Crystal	Symmetry	experiment	Functional	Remark	Result
SrPdGe$_{3}$	I4mm	-	the RPA on formation and cohesion (on PBEsol's orbitals)	-	E$_{coh}$ (RPA) 3.75 eV/atom; formation energy from exact exchange plus RPA correlation (EXX+RPA) -0.54 eV/atom
Sc$_{5}$Ga$_{3}$	C2/m	-	r2SCAN	-	net spin moment 0.04 Bohr magnetons per atom
RbSnBr$_{3}$	Pnma	-	r2SCAN+rVV10	the crystal is unstable	reaction energy for loss of bromine as a solid 1.13 eV per Br atom
KNa2Zn3Sb3	R32	-	HSEsol	-	enthalpy of formation -0.36 eV/atom
KLaFeO$_{3}$Cl	P4/nmm	-	r2SCAN+U	-	atomic volume 17.0 A^3/atom
CsICl$_{2}$	Pa$\bar{3}$	-	HSE06	-	calculated energy gap 3.75 eV
MgB$_{2}$	I4$_{1}$/amd	MgB2 (P6/mmm): formation enthalpy = -55.66 kJ/mol, or -0.1923 eV/atom (calorimetry)	r2SCAN	-	enthalpy of formation -0.04 eV/atom
CrCoAs	P-62m	-	r2SCAN	-	maximum local moment m$_{max}$ 3.13 μ_B; net magnetization 1.25 T; magnitude of the spin polarization at the Fermi level 44 %; energy gain of the FM state over the most stable alternative spin configuration 36 meV per magnetic atom
MnFeVO$_{5}$	C2/c	-	r2SCAN+U	-	atomic volume 12.5 A^3/atom
MnVO3(SO4)	P1	-	r2SCAN+U+rVV10	-	net spin moment 0.00 Bohr magnetons per atom
Ni$_{4}$TeO$_{8}$	C2/m	-	r2SCAN	-	calculated energy gap 0.47 eV
CsFe(CO$_{3}$)$_{2}$	R$\bar{3}$	-	r2SCANh	-	enthalpy of formation -1.70 eV/atom
Ba$_{4}$CuO$_{5}$	P2$_{1}$/m	-	r2SCAN	-	atomic volume 21.2 A^3/atom
NaTi$_{2}$O$_{2}$	R$\bar{3}$m	-	r2SCAN	-	calculated density 4.19 g cm⁻³; energy relative to competing phases 15 meV per atom; atomization energy per atom 5.45 eV/atom; DOS(E$_{F}$) 0.37 per eV per atom
FeGaO$_{2}$F$_{2}$	I4$_{1}$md	-	r2SCAN+U	-	maximum local moment m$_{max}$ 3.86 μ_B; net magnetization 0.00 T; energy gain of the FM state over the most stable alternative spin configuration -193.9 meV per magnetic atom
CsCaCl3	Cmcm	-	HSE06	-	calculated minimum direct band gap 6.66 eV
GaCrS$_{3}$	C2/m	-	PBE	-	calculated minimum direct band gap 0.58 eV
Ba3Pb3V4O16	R-3m	-	r2SCAN	-	enthalpy of formation -2.59 eV/atom
YRh$_{2}$Sn	Fm$\bar{3}$m	-	r2SCAN	-	maximum local moment m$_{max}$ 0.38 μ_B; net magnetization 0.12 T; magnitude of the spin polarization at the Fermi level 18 %; energy gain of the FM state over the most stable alternative spin configuration 11 meV per magnetic atom
Ag$_{3}$Ni$_{2}$F$_{7}$	Amm2	-	r2SCAN+U	-	net spin moment 0.00 Bohr magnetons per atom
TmMn$_{4}$Ge$_{2}$	Cmmm	-	r2SCAN	-	atomic volume 17.0 A^3/atom
NaF$_{3}$	C2/m	-	r2SCAN	-	compression modulus 28 GPa
Pb$_{3}$Ta$_{4}$O$_{13}$	R3m	-	HSE06	-	calculated minimum direct band gap 4.16 eV
KIr(PO$_{4}$)$_{2}$	C2/m	-	r2SCAN linear response, Monte Carlo	-	AFM transition temperature T_N from linear-response J$_{ij}$ 31 K